Calculated properties

melilite-type CdSr2Ge2OS6 by rVV10 => volume 24.6 Å³/atom
ZnIn2Te4 (zinc indium telluride) (I-4) by r2SCAN, corrected for spin-orbit coupling => calculated band gap 1.09 eV; vs lab value: band gap 1.4 eV (roughly, a direct gap, at an unstated temperature, by optical absorption)
YbB6 (ytterbium hexaboride) (Pm-3m) by MS2 => lattice constant a 4.094 Å; vs lab value: a = 4.13 Å (D2_1 (CaB6 type))
hexagonal CrH (P63/mmc) by B3LYP => isotropic shear modulus 59.1 GPa, isotropic Young's modulus 144 GPa, isotropic Poisson's ratio 0.217, elastic constant C11 184 GPa, elastic constant C12 51.1 GPa, elastic constant C13 39.1 GPa
hexagonal lanthanum oxysulfide by LAK => formation energy -3.47 eV/atom; vs lab value: formation enthalpy -1724 kJ/mol (powder, average of compiled experimental values)
rock-salt europium monoxide by r2SCAN+rVV10 => spin moment of Eu 6.63 μB; vs lab value: ordered moment 6.9 μB (rock salt, for Eu)
AlCl3 (C2/m) by rVV10 => formation energy -1.72 eV/atom; vs lab value: formation enthalpy -704 kJ/mol (298 K)
VCo3 (P63/mmc) by LAK => lattice constant a 5.128 Å, lattice constant c 12.925 Å; vs lab value: a = 5.032, c = 12.27 Å (diffraction)